Computed values

When B3 magnesium selenide is calculated with DD-r²SCANH, the computed maximum bandgap in the neighbourhood of the Fermi energy is 4.654 eV and the computed E_LUMO − E_HOMO is 4.654 eV. Experimentally, MgSe (F-43m) has a band gap of 4.05 eV (zinc blende, 300 K).
When antimony incorporated on the phosphorus sublattice in wurtzite boron monophosphide (substituted fraction x = 1/36) is calculated with GAM, the computed maximum bandgap in the neighbourhood of the Fermi energy is 1.199 eV and the computed E_LUMO − E_HOMO is 1.199 eV. Experimentally, undoped BP (zinc blende, F-43m) has a band gap of 2.0 eV.
We ran GGA-PBEsol on a neutral Sc-on-Al antisite in Sc2GaAlN4 (space group Pm) (32-atom cell) and found that its computed maximum bandgap in the neighbourhood of the Fermi energy is 2.595 eV and its computed E_LUMO − E_HOMO is 2.595 eV.
We ran r²SCAN+rVV10 on the neutral fluorine self-interstitial in Ag3TiF7 (space group R3m) (calculated in a cell of 33 atoms) and found that its computed maximum bandgap in the neighbourhood of the Fermi energy is 1.608 eV and its computed E_LUMO − E_HOMO is 0.000 eV.
We ran HSE06 hybrid DFT on N substituting for O (site 2 of 5) in Gd2SiO5 (space group P21/c) (1 in 20) and found that its computed maximum bandgap in the neighbourhood of the Fermi energy is 3.235 eV, its computed E_LUMO − E_HOMO is 2.475 eV, its net spin magnetic moment per cell is 57 μB and its maximum site-projected spin moment is 6.959 μB. When undoped Gd2SiO5 (monoclinic, P21/c) is measured, the band gap is 5.95 eV (single crystal).
We ran HSE06 hybrid DFT on Ge substituting for Al in AlB2P3 (space group Pmm2) (1 in 8) and found that its computed maximum bandgap in the neighbourhood of the Fermi energy is 0.783 eV and its computed E_LUMO − E_HOMO is 0.000 eV.
When scandium incorporated on the barium sublattice in BaSrHfZrO6 (space group P21) (substituted fraction x = 1/4) is calculated with LC-ωPBE (remark: doubtful), the computed maximum bandgap in the neighbourhood of the Fermi energy is 5.690 eV and the computed E_LUMO − E_HOMO is 5.690 eV.
When LiGaSi2O6 clinopyroxene (space group C2/c) is calculated with SOGGA, the computed maximum bandgap in the neighbourhood of the Fermi energy is 4.500 eV and the computed E_LUMO − E_HOMO is 4.500 eV.
When Cd4Zn3SeS6 (space group C2) (middle one of the dopant pairs) is calculated with GGA-PBEsol, the computed maximum bandgap in the neighbourhood of the Fermi energy is 1.140 eV and the computed E_LUMO − E_HOMO is 1.140 eV.
We ran HSE06 hybrid DFT on gallium incorporated on the aluminum sublattice in Sc4InAlN6 (space group P2/m) (substituted fraction x = 1/4) and found that its computed maximum bandgap in the neighbourhood of the Fermi energy is 1.952 eV and its computed E_LUMO − E_HOMO is 1.952 eV.
We ran r2SCAN meta-GGA on phosphorus incorporated on the selenium sublattice (site 3 of 3) in antimony(III) selenide (Sb2Se3) (space group P21/m) (substituted fraction x = 1/24) (remark: doubtful: the cells may differ in a second way, such as a distortion that only some of them made, so their differences needn't come from the stated change) and found that its computed maximum bandgap in the neighbourhood of the Fermi energy is 0.646 eV. Experiment gives undoped Sb2Se3 (phase not stated) a band gap of 1.2 eV (direct, approximate value).
When a neutral missing thallium atom in Tl2SeI4 (space group I4/mmm) (calculated in a cell of 28 atoms) is calculated with HSE06 hybrid DFT, the computed maximum bandgap in the neighbourhood of the Fermi energy is 1.807 eV, the net spin magnetic moment per cell is 1 μB and the maximum site-projected spin moment is 0.068 μB.
When CdZnSeTe (space group R3m) is calculated with HSE06 hybrid DFT, the computed maximum bandgap in the neighbourhood of the Fermi energy is 0.841 eV and the computed E_LUMO − E_HOMO is 0.841 eV.
When Se18S8I (space group P1) (large pair separation) is calculated with HSE06+D3(BJ) (remark: doubtful), the computed maximum bandgap in the neighbourhood of the Fermi energy is 0.903 eV.
When gallium incorporated on the boron sublattice in a sheet of boron monoselenide (BSe) (substituted fraction x = 1/32) is calculated with HISS, the computed maximum bandgap in the neighbourhood of the Fermi energy is 4.150 eV and the computed E_LUMO − E_HOMO is 4.150 eV.
When a neutral Sb vacancy in In5P3Sb2 (space group C2) (30-atom cell) is calculated with HSE06 hybrid DFT, the computed maximum bandgap in the neighbourhood of the Fermi energy is 0.692 eV and the computed E_LUMO − E_HOMO is 0.000 eV.
We ran HSE06 hybrid DFT on phosphorus incorporated on the zinc sublattice in ilmenite zinc tin trioxide (dopant: P, 25%) (remark: doubtful: it relaxed to a cell whose proportions differ from the given one's by over 8%) and found that its computed maximum bandgap in the neighbourhood of the Fermi energy is 0.844 eV, its computed E_LUMO − E_HOMO is 0.844 eV, its net spin magnetic moment per cell is 1 μB and its maximum site-projected spin moment is 0.178 μB. Experimentally, undoped ZnSnO3 (R-3) has a band gap of 3.7 eV (powder, optical absorption).
When Hf substituting for Cu in CuAlTe2 (space group I-42d) (1 in 10) is calculated with HSE12s (remark: doubtful), the computed maximum bandgap in the neighbourhood of the Fermi energy is 1.101 eV. When undoped CuAlTe2 (I-42d) is measured, the band gap is 2.06 eV (approximate).
We ran r2SCAN meta-GGA on a neutral Cd vacancy (next to 3 Se and 1 Te) in MgCd4Se2Te3 (space group Cm) (30-atom cell) (remark: doubtful: the moment doesn't fit the electron count, so bands are partly filled on this k-mesh) and found that its computed maximum bandgap in the neighbourhood of the Fermi energy is 1.263 eV and its computed E_LUMO − E_HOMO is 0.000 eV.
We ran HSE06 hybrid DFT on AuCoO2 (space group P63/mmc) and found that its computed maximum bandgap in the neighbourhood of the Fermi energy is 1.508 eV and its computed E_LUMO − E_HOMO is 1.508 eV.
When Ir substituting for Ca (site 1 of 2) in Ca3V2O8 (space group C2/m) (1 in 12) is calculated with B3LYP (remark: doubtful: the cell's symmetry or starting geometry may have kept it from a lower structure), the computed maximum bandgap in the neighbourhood of the Fermi energy is 2.797 eV and the computed E_LUMO − E_HOMO is 2.797 eV. Experiment gives undoped Ca3V2O8 (R3c) an optical gap of 3.5 eV (fundamental absorption boundary, optical absorption).
We ran r²SCANh on Cs2CuAuCl6 (space group I4/mmm) and found that its computed maximum bandgap in the neighbourhood of the Fermi energy is 2.322 eV and its computed E_LUMO − E_HOMO is 0.729 eV.
We ran HSE06 hybrid DFT on Cd substituting for In (7-fold site) in In2SnSe3 (space group P21/m) (12.5% Cd) and found that its computed maximum bandgap in the neighbourhood of the Fermi energy is 0.631 eV and its computed E_LUMO − E_HOMO is 0.000 eV.
When phosphorus incorporated on the zinc sublattice in monoclinic zinc molybdenum oxide (substituted fraction x = 1/4) is calculated with HSE06 hybrid DFT, the computed maximum bandgap in the neighbourhood of the Fermi energy is 2.104 eV, the computed E_LUMO − E_HOMO is 2.104 eV, the net spin magnetic moment per cell is 3 μB and the maximum site-projected spin moment is 1.135 μB. Measurements on undoped ZnMoO4 (P2/c) find a band gap of 3.17 eV (powder, diffuse reflectance).
We ran HSE06 hybrid DFT on tin incorporated on the gallium sublattice in AgCd2GaTe4 (space group I-42m) (substituted fraction x = 1/4) and found that its computed maximum bandgap in the neighbourhood of the Fermi energy is 0.768 eV and its computed E_LUMO − E_HOMO is 0.000 eV.
When aluminum incorporated on the vanadium sublattice (4-fold site) in β-vanadia (space group P21/m) (substituted fraction x = 1/8) is calculated with r²SCAN0, the computed maximum bandgap in the neighbourhood of the Fermi energy is 2.908 eV, the computed E_LUMO − E_HOMO is 2.908 eV, the net spin magnetic moment per cell is 2 μB and the maximum site-projected spin moment is 0.814 μB. As measured, undoped V2O5 (Pmmn) has an optical gap of 2.31 eV (powder, diffuse reflectance).
When tetragonal zircon bismuth orthovanadate (space group I41/amd) is calculated with AM05, the computed maximum bandgap in the neighbourhood of the Fermi energy is 2.708 eV and the computed E_LUMO − E_HOMO is 2.708 eV.
We ran HSE06 hybrid DFT on Cd6SnSi5P9As3 (space group P1) (large pair separation) and found that its computed maximum bandgap in the neighbourhood of the Fermi energy is 1.943 eV, its computed E_LUMO − E_HOMO is 1.943 eV and its E_int of the pair (< 0 for attraction) is -0.036 eV.
We ran PBE0 on manganese incorporated on the scandium sublattice in 2H-ScCuO2 (space group P63/mmc) (substituted fraction x = 1/8) (remark: doubtful) and found that its computed maximum bandgap in the neighbourhood of the Fermi energy is 2.089 eV and its computed E_LUMO − E_HOMO is 2.089 eV. Experimentally, undoped ScCuO2 (phase not stated) has an optical gap of 3.3 eV.
When gold incorporated on the magnesium sublattice in MgLa2SiO6 (space group I4/m) (substituted fraction x = 1/4) is calculated with r2SCAN meta-GGA, the computed maximum bandgap in the neighbourhood of the Fermi energy is 1.433 eV and the computed E_LUMO − E_HOMO is 1.055 eV.
We ran HSE06 hybrid DFT on mercury incorporated on the copper sublattice (site 1 of 2) in enargite-type copper(I) tetrathiophosphate (substituted fraction x = 1/12) and found that its computed maximum bandgap in the neighbourhood of the Fermi energy is 1.222 eV and its computed E_LUMO − E_HOMO is 0.000 eV.
When Cu substituting for Li in ferroelectric LiTaO3 (space group R3c) (1 in 14) is calculated with rMS-RPBEl, the computed maximum bandgap in the neighbourhood of the Fermi energy is 1.742 eV and the computed E_LUMO − E_HOMO is 1.742 eV. In the lab, undoped LiTaO3 (R3c) shows a band gap of 4.7 eV.